Simulation summary

Formula & Space group & System & measured & Theory & Remark & Result \\
\hline
ilmenite-type CaSnO3 & - & - & band gap 4.4 eV (powder, optical absorption) & HISS & - & computed largest energy gap near the Fermi level 5.993 eV; computed occupied-unoccupied gap 5.993 eV \\
InAl5P2Sb4 & P1, no. 1 & Cd-on-In substitution (Cd_In), 1 of 4 replaced & - & DFT-HSE06 & - & computed largest energy gap near the Fermi level 0.769 eV; computed occupied-unoccupied gap 0.000 eV \\
MgPb3S4 & C2/m & P substituting for S (site 4 of 5), 1 in 24 & - & SCAN+rVV10 & - & computed largest energy gap near the Fermi level 0.221 eV; computed occupied-unoccupied gap 0.000 eV \\
Li2NbO3 & C2/m, no. 12 & Mg-on-Li substitution (Mg_Li) (site 3 of 3), 1 of 12 replaced & - & DFT-HSE06 & - & computed largest energy gap near the Fermi level 2.301 eV; computed occupied-unoccupied gap 0.887 eV; M_tot per cell 1 Bohr magnetons; max. atomic spin moment m_s 0.420 Bohr magnetons \\
Pb7S5Se2 & C2/m & In substituting for Pb (site 1 of 4), 1 in 21 & - & DFT-HSE06 & - & computed largest energy gap near the Fermi level 0.868 eV; computed occupied-unoccupied gap 0.000 eV \\
Na2LiScCl6 & R3, no. 146 & neutral Li-on-Sc antisite (Li_Sc), supercell of 40 atoms & - & DFT-r2SCAN & - & computed largest energy gap near the Fermi level 2.248 eV; computed occupied-unoccupied gap 1.335 eV \\
Ba2ZrSnO6 & I4/mmm & - & BaZr0.5Sn0.5O3 (alloy, Pm-3m): band gap 4.2 eV (UV-vis diffuse reflectance at room temperature) & DFT-HSE06 & - & computed largest energy gap near the Fermi level 5.866 eV; computed occupied-unoccupied gap 5.866 eV \\
Sn3GeSi8 & P3m1, no. 156 & C-on-Si substitution (C_Si) (site 6 of 8), 1 of 24 replaced & - & HISS & - & computed largest energy gap near the Fermi level 0.290 eV; computed occupied-unoccupied gap 0.290 eV \\
InAl9Sb10 & P1 & Ti substituting for Al (site 9 of 9), 1 in 18 & - & DFT-HSE06 & - & computed largest energy gap near the Fermi level 1.274 eV; computed occupied-unoccupied gap 1.274 eV; M_tot per cell 1 Bohr magnetons; max. atomic spin moment m_s 0.973 Bohr magnetons \\
cubic Ca2Sn & Fm-3m & - & Ca2Sn (Pnma): band gap 0.9 eV (298 K) & GW (G₀W₀@HSE06) & - & computed largest energy gap near the Fermi level 1.080 eV; computed occupied-unoccupied gap 1.080 eV \\
beta-As2Te3 & - & P-on-Te substitution (P_Te) (6-fold site), 1 of 21 replaced & undoped As2Te3 (monoclinic, C2/m): band gap 1.0 eV (0 K) & HSE06+D3(BJ) & - & computed largest energy gap near the Fermi level 0.325 eV; computed occupied-unoccupied gap 0.000 eV \\
K2ZnTe2 & C2/c & neutral Te-on-Zn antisite, 30-atom cell & undoped K2ZnTe2 (Ibam): band gap 3.0 eV (powder, optical) & DD-r²SCANH & - & computed largest energy gap near the Fermi level 2.291 eV; computed occupied-unoccupied gap 2.291 eV \\
double perovskite Ba2InTaO6 & - & Sc-on-Ba substitution (Sc_Ba), 1 of 8 replaced & - & DFT-PBEsol & - & computed largest energy gap near the Fermi level 3.600 eV; computed occupied-unoccupied gap 0.159 eV \\
Ga5AlP4As2 & Cm, no. 8 & neutral P interstitial (P_i), supercell of 36 atoms & - & DFT-HSE06 & - & computed largest energy gap near the Fermi level 1.133 eV; computed occupied-unoccupied gap 0.000 eV \\
CdSnWO6 & P42nm, no. 102 & neutral Cd vacancy (V_Cd), supercell of 36 atoms & - & HISS & doubtful: the moment doesn't fit the electron count, so bands are partly filled on this k-mesh & computed largest energy gap near the Fermi level 2.624 eV; computed occupied-unoccupied gap 0.000 eV; M_tot per cell 1 Bohr magnetons; max. atomic spin moment m_s 0.523 Bohr magnetons \\
Cd2SnBr6 & C2/m, no. 12 & In-on-Cd substitution (In_Cd), 1 of 8 replaced & - & PBE0 & doubtful & computed largest energy gap near the Fermi level 1.658 eV \\
MnN4H8Cl2 & C2/m, no. 12 & - & - & GW (G₀W₀@r²SCAN) & - & computed largest energy gap near the Fermi level 5.658 eV; computed occupied-unoccupied gap 5.658 eV \\
MgV4S8 & F-43m, no. 216 & - & - & DFT-HSE06 & - & computed largest energy gap near the Fermi level 1.622 eV; computed occupied-unoccupied gap 1.622 eV; max. atomic spin moment m_s 1.562 Bohr magnetons \\
ordered Cd0.875Zn0.125S & Imm2, no. 44 & neutral Li at an interstitial site (Li_i), supercell of 32 atoms & - & DFT-HSE06 & - & computed largest energy gap near the Fermi level 1.114 eV; computed occupied-unoccupied gap 0.000 eV \\
Nb6Mn3O11 & P-3m1, no. 164 & - & - & GW (G₀W₀@r²SCAN) & not the ground state & computed largest energy gap near the Fermi level 0.979 eV; computed occupied-unoccupied gap 0.979 eV \\
WTe2 & - & S substituting for Te in a sheet, 1 in 24 & - & HISS+SOC & - & computed largest energy gap near the Fermi level 1.159 eV; computed occupied-unoccupied gap 1.159 eV \\
Cs2PbCl6 & P-3 & neutral Cl vacancy, 27-atom cell & - & GW (G₀W₀@r²SCAN) & - & computed largest energy gap near the Fermi level 2.585 eV; computed occupied-unoccupied gap 1.595 eV \\
AgAl3As2Te2 & P-4m2, no. 115 & S-on-Te substitution (S_Te), 1 of 8 replaced & - & GW (G₀W₀@HSE06) & - & computed largest energy gap near the Fermi level 1.623 eV; computed occupied-unoccupied gap 1.623 eV \\
SnS2 & I41/amd & Be substituting for Sn, 1 in 8 & undoped SnS2 (berndtite, P-3m1): band gap 2.1 eV & DFT-HSE06 & - & computed largest energy gap near the Fermi level 1.047 eV; computed occupied-unoccupied gap 0.000 eV \\